At the PET-OMAD-S (machine-learned potential) level, NbRhSb [F-43m] (remark: without LO-TO splitting) shows a highest-frequency Γ mode without LO–TO splitting of 207 cm^-1.
According to MEAM (force field), NiCu2 [No. 164] (+1.5% [11-20] uniaxial strain) (remark: without LO-TO splitting) has a highest-frequency Γ mode without LO–TO splitting of 240 cm^-1.
At the DFT-PBEsol level, K2CsOBr [No. 123] (remark: without LO-TO splitting) shows a highest-frequency Γ mode without LO–TO splitting of 222 cm^-1.
According to SevenNet-0 (machine-learned potential), Pt3O8 [R-3] (remark: without LO-TO splitting) has a highest-frequency Γ mode without LO–TO splitting of 618 cm^-1.
According to BEEF-vdW, Li2O [No. 225] (remark: without LO-TO splitting) has a highest-frequency Γ mode without LO–TO splitting of 595 cm^-1. In experiments on it, the highest zone-centre phonon is 520 cm⁻¹ (antifluorite, powder, Raman spectroscopy).
According to rVV10, SO2 [No. 19] (shear strain of +3% between the [001] and [010] directions) (remark: without LO-TO splitting) has a highest-frequency Γ mode without LO–TO splitting of 1237 cm^-1. As measured, unstrained SO2 (Aea2) has a highest zone-centre phonon of 1322 cm⁻¹ (infrared absorption).
According to PET-OMat-S (machine-learned potential), Sr3Ca3Pt3Ag2Au [No. 5] ((100)-plane biaxial strain: -1.2%) (remark: without LO-TO splitting) has a highest-frequency Γ mode without LO–TO splitting of 184 cm^-1.
At the DFT-PBEsol level, YScCu2Ga2 [No. 164] (under 3 GPa pressure) (remark: without LO-TO splitting) shows a highest-frequency Γ mode without LO–TO splitting of 254 cm^-1.